Calculated properties

Formula; Symmetry; System; Method; Result; measured
Zn3Al2; R-3m, no. 166; (01-18) facet; r2SCAN; work function 4.15 eV; -
BaPdGe; P213, no. 198; -; r2SCAN; phonon-limited resistivity at 300 K along the best direction in r2SCAN, with any correction for spin-orbit coupling 48.67 μΩ cm; -
HfW7; P4/mmm; -; r2SCAN; "width of the hyperbolic range of photon energy 0.00 eV; chroma C* 3; lightness L* 79; redness a* 2; yellowness b* 2; least plasma energy over polarisations 6.06 eV"; -
ordered Mg0.25Hg0.75Te; P-43m, no. 215; -; r²SCAN+rVV10; bulk modulus 42 GPa; -
LuZn3P3; P63/mmc, no. 194; -; r2SCAN; energy of formation -0.71 eV/atom; -
inverse spinel cadmium stannate; Imma, no. 74; -; HSE06; volume 14.0 Å³/atom; Cd2SnO4 (Pbam): volume = 12.51 Å³/atom (diffraction)
bismuth diselenide; C2/m, no. 12; -; r²SCAN+rVV10; lattice thermal conductivity in r2SCAN with dispersion forces at 300 K in the best direction 2.0 W/(m K); -
HgSn2Bi2; I4/mmm; -; r²SCAN+rVV10; "plasma frequency along a 4.55 eV; plasma frequency along b 4.55 eV; plasma frequency along c 3.21 eV; highest plasma frequency of any direction 4.55 eV"; -